Crystal & Space group & Theory & Result & experiment \\
\hline
Sb$_{2}$O$_{3}$ & Pnma & HSE06+D3 & computed min. direct gap 3.95 eV; ρ 5.83 g/cm3; energy above the convex hull of competing phases 21 meV/atom & Sb2O3 (Pccn): optical gap 3.32 eV (taking the transition as direct, at an unstated temperature, by diffuse reflectance, on a powder); Sb2O3 (phase not stated): density 5.76 g/cm³ (one of two listed values) \\
K$_{2}$NbO$_{4}$H & P2$_{1}$ & hybrid DFT (HSE06) & computed min. direct gap 4.09 eV & - \\
GeBrCl$_{4}$ & P-3 & hybrid DFT (HSE06) & computed min. direct gap 2.66 eV & - \\
InLiS$_{2}$ & P-4m2 & HSE06+D3 & computed min. direct gap 3.09 eV; ρ 3.59 g/cm3; energy above the convex hull of competing phases -39 meV/atom & InLiS2 (Pna21): band gap 3.59 eV (298 K); InLiS2 (orthorhombic, Pna21): density 3.54 g/cm³ \\
KAsBr$_{6}$ & R-3 & hybrid DFT (HSE06) & computed min. direct gap 1.08 eV & - \\
Li$_{5}$KSe$_{3}$ & Amm2 & r2SCAN+rVV10 & computed min. direct gap 3.27 eV & - \\
2H-CdI$_{2}$ & P-3m1 & hybrid DFT (HSE06) & computed min. direct gap 3.63 eV & CdI2 (P63mc): smallest direct gap 3.8 eV (at an unstated temperature, by optical reflectivity, on a single crystal) \\
BaMg2P2 & P-3m1 & r2SCAN+rVV10 & computed min. direct gap 2.07 eV & - \\
WTlKO$_{4}$ & Pnma & hybrid DFT (HSE06) & computed min. direct gap 5.33 eV; computed electronic band gap E$_{g}$ with SOC included 4.79 eV & - \\
Pb(BH4)2 & Pa-3 & hybrid DFT (HSE06) & computed min. direct gap 4.49 eV & - \\
ScBiBr$_{6}$ & R-3 & hybrid DFT (HSE06) & computed min. direct gap 3.48 eV & - \\
Sn$_{3}$Se$_{2}$Br$_{2}$ & C2/m & hybrid DFT (HSE06) & computed min. direct gap 0.98 eV & - \\
MoVKO$_{6}$ & P-1 & hybrid DFT (HSE06) & computed min. direct gap 4.06 eV & - \\
NbLi$_{3}$O$_{4}$ & Pmn2$_{1}$ & PBE0 & computed min. direct gap 8.06 eV; ρ 3.29 g/cm3 & - \\
LaHgAlSe4 & Ama2 & hybrid DFT (HSE06) & computed min. direct gap 2.60 eV; computed electronic band gap E$_{g}$ with SOC included 2.16 eV & - \\
InCdBr$_{3}$ & Pnma & hybrid DFT (HSE06) & computed min. direct gap 2.91 eV & - \\